{"formula": "FeNiB2", "sg": "Pmn2_1", "case": "biaxially strained by +2.4% in the (001) plane", "xc": "PET-MAD-S 1.6 (machine-learned potential)", "cell volume per atom [A^3/atom]": 8}
{"formula": "NiFe2", "sg": "C2/m", "xc": "DFT (PBEsol)", "cell volume per atom [A^3/atom]": 10}
{"formula": "ZrWN", "sg": "P3m1", "xc": "SCAN", "cell volume per atom [A^3/atom]": 14}
{"formula": "face-centered cubic rhenium", "xc": "DFT-LDA", "cell volume per atom [A^3/atom]": 14, "experimental value": "Re (P63/mmc): volume = 14.71 Å³/atom (diffraction)"}
{"formula": "PbCd2S3", "sg": "Cc", "case": "P1 atomic arrangement", "xc": "MACE-MPA-0 (machine-learned potential)", "cell volume per atom [A^3/atom]": 29}
{"formula": "La5Sn3", "sg": "P63/mcm", "xc": "DFT (PBEsol)", "cell volume per atom [A^3/atom]": 33}
{"formula": "Na2O", "sg": "Fm-3m", "xc": "DFT (PBE)", "cell volume per atom [A^3/atom]": 15, "experimental value": "volume = 14.25 Å³/atom (diffraction)"}
{"formula": "La4Y2O9", "sg": "C2/m", "case": "at 15 GPa", "xc": "MACE-MPA-0 (machine-learned potential)", "cell volume per atom [A^3/atom]": 14}
{"formula": "Li3BaGaTe4", "sg": "P-43m", "xc": "r2SCAN meta-GGA", "cell volume per atom [A^3/atom]": 34}
{"formula": "VTiTaC3", "sg": "I4mm", "xc": "PET-OMat-S (machine-learned potential)", "cell volume per atom [A^3/atom]": 10}
{"formula": "WS2 (tungsten(IV) sulfide)", "sg": "P6_3/mmc", "case": "biaxially strained by -2.4% in the (0001) plane", "xc": "GFN1-xTB (tight binding)", "cell volume per atom [A^3/atom]": 16, "experimental value": "unstrained WS2 (P63/mmc): volume = 17.68 Å³/atom (diffraction)"}
{"formula": "L12 ZrIr3", "sg": "Pm-3m", "case": "biaxially strained by +1% in the (001) plane", "xc": "r2SCAN meta-GGA", "cell volume per atom [A^3/atom]": 16, "experimental value": "unstrained ZrIr3 (Pm-3m): volume = 15.33 Å³/atom (diffraction)"}